With r²SCAN+rVV10, we obtain for GdPdBi in F-43m a spin moment of Gd of 7.07 μB.
With PBEsol, we obtain for Ga5Gd3O12 in Ia-3d a spin moment of Gd of 6.82 μB.
With vdW-DF2, we obtain for GdAlO3 perovskite in Pnma a spin moment of Gd of 6.81 μB. In the lab, GdAlO3 (Pnma) shows an ordered moment of 6.1 μB (for Gd, below 0.83 of the Néel temperature, neutron diffraction).
Calculations on Ca4GdO10B3 in Cm with r²SCAN+D4 yield a spin moment of Gd of 6.84 μB.
With vdW-DF3-opt2, we obtain for alpha-Gd a spin moment of Gd of 7.21 μB. Measurements on it find an ordered moment of 6.44 μB (single crystal, for Gd, local 4f moment by spin density integration, below saturation at unstated measurement temperature, excludes conduction electron polarization, polarized neutron diffraction).
With B3LYP, we obtain for BaGd2ZnO5 in Pnma a spin moment of Gd of 6.88 μB.
With vdW-DF-cx, we obtain for In3Gd in Pm-3m a spin moment of Gd of 7.00 μB.
Calculations on CdGdCsSe3 in Cmcm with HSE06 yield a spin moment of Gd of 7.01 μB.
With AM05, we obtain for GdK3F6 in P21/c a spin moment of Gd of 6.77 μB.
With rev-vdW-DF2, we obtain for GdCd4O10B3 in Cm a spin moment of Gd of 6.78 μB.
Calculations on Gd5Si3 in P63/mcm with B3LYP yield a spin moment of Gd of 7.31 μB.
With optB86b-vdW, we obtain for scheelite GdLiF4 a spin moment of Gd of 6.83 μB.
With r2SCAN, we obtain for ScGdS3 in Pnma a spin moment of Gd of 6.98 μB.
Calculations on GdSi in Pnma with BEEF-vdW yield a spin moment of Gd of 7.04 μB.
Calculations on GdPd3 in Pm-3m with rev-vdW-DF2 yield a spin moment of Gd of 6.93 μB.
Calculations on MgZn2-type Ru2Gd with r²SCAN+D4 yield a spin moment of Gd of 7.17 μB and a spin moment of Ru of 0.63 μB.
With rVV10, we obtain for GdMnO3 in Pnma a spin moment of Gd of 6.79 μB and a spin moment of Mn of 2.95 μB.
With r2SCAN, we obtain for Gd-211 (CuGd2BaO5) a spin moment of Gd of 6.87 μB and a spin moment of Cu of 0.62 μB.
Calculations on CsGdZnTe3 in Cmcm with optB88-vdW yield a spin moment of Gd of 6.89 μB.
With r²SCANh, we obtain for C15 Fe2Gd in Fd-3m a spin moment of Gd of 7.76 μB and a spin moment of Fe of 2.93 μB.
With r²SCANh, we obtain for C15 Ir2Gd a spin moment of Gd of 7.16 μB.
With optB86b-vdW, we obtain for InGdBa2Te5 in Cmc21 a spin moment of Gd of 6.90 μB.
Calculations on GdPt2 in Fd-3m with rVV10 yield a spin moment of Gd of 6.94 μB.
Calculations on GaGd4SbS9 in Aea2 with revPBE+D3 yield a spin moment of Gd of 6.88 μB.
With r²SCAN0, we obtain for GdN in Fm-3m a spin moment of Gd of 6.97 μB. Experiment gives GdN (Fm-3m) an ordered moment of 7 μB (film, 79.4 nm, for Gd, SQUID saturation magnetisation).
With r²SCAN+D3, we obtain for gadolinium orthoferrite (FeGdO3) a spin moment of Gd of 6.85 μB and a spin moment of Fe of 3.79 μB.
With rVV10, we obtain for AgGdGe in P-62m a spin moment of Gd of 6.95 μB.
Calculations on GdAl2 in Fd-3m with r²SCANh yield a spin moment of Gd of 7.29 μB.
Calculations on VGdO4 in I41/amd with LAK yield a spin moment of Gd of 6.93 μB.
Calculations on GdNi in Cmcm with rVV10 yield a spin moment of Gd of 6.97 μB and a spin moment of Ni of 0.04 μB. Experiment gives it an ordered moment of 0.12 μB (for Ni, roughly, spin and orbital parts together, opposite to the Gd moments, at 25 K, by x-ray magnetic circular dichroism, on a polycrystal).
With LDA, we obtain for CuGd2O4 in I4/mmm a spin moment of Gd of 6.74 μB and a spin moment of Cu of 0.00 μB.
With r²SCAN+D3, we obtain for tetragonal GdC2 a spin moment of Gd of 6.93 μB.